Simulation summary

Within HSE06@PBE, TlGaSeTe (Fmmm) (+2% [100] uniaxial strain, lateral dimensions fixed) is found to have a theoretical band gap of 0.92 eV.
Within GGA-PBE, ordered Sr0.5Ba0.5NbO3 (Fm-3m) is found to have a density of states within about 0.2 eV of the Fermi level of 0.261 states/eV per atom.
TiSiC2 (P3m1) was studied in GGA-PBE, where its mean electron mass equals 0.88 electron masses.
Within optB86b-vdW, Ti3TaCo12 (R-3m) (+2.4% (0001) biaxial strain, out-of-plane dimension fixed) is found to have a density of states within about 0.4 eV of the Fermi level of 1.280 states/eV per atom.
ordered AlP0.5Sb0.5 (P3m1) (uniaxial [11-20] strain of -1%) was studied in MS2, where its hole mass (harmonic mean over directions) equals 0.296 m_e.
ReZn (Pm-3m) (on the lattice of MnZn) was studied in PW91, where its theoretical band gap equals 0.00 eV.
Within r²SCAN+rVV10, rutile-type RuO2 ((001) biaxial strain, ε = -1.2%) is found to have a density of states within about 0.2 eV of the Fermi level of 0.461 states/eV per atom.
WRe (Cmmm) ((100) biaxial strain, ε = +1%) was studied in GGA-PBE (remark: without LO-TO splitting), where its top optical phonon equals 192 cm⁻¹.
InAlO3 (P63/mmc) was studied in r²SCAN, where its volume equals 10.9 Å³ per atom.
Within DFT-LDA, ordered Ta0.25Nb0.75Co2 (P-4m2) is found to have a density of states within about 0.4 eV of the Fermi level of 1.441 states/eV per atom.
Within LAK, Ge2Sb2SeTe4 (Cm) is found to have a theoretical band gap of 0.00 eV. When Ge2Sb2SeTe4 (alloy, R-3m) is measured, the band gap is 0.59 eV (film, FTIR reflectance and ellipsometry).
Within GGA-PBE, GeSi11 (Cm) (+3.6% (001) biaxial strain, out-of-plane dimension fixed) is found to have a theoretical band gap of 0.41 eV.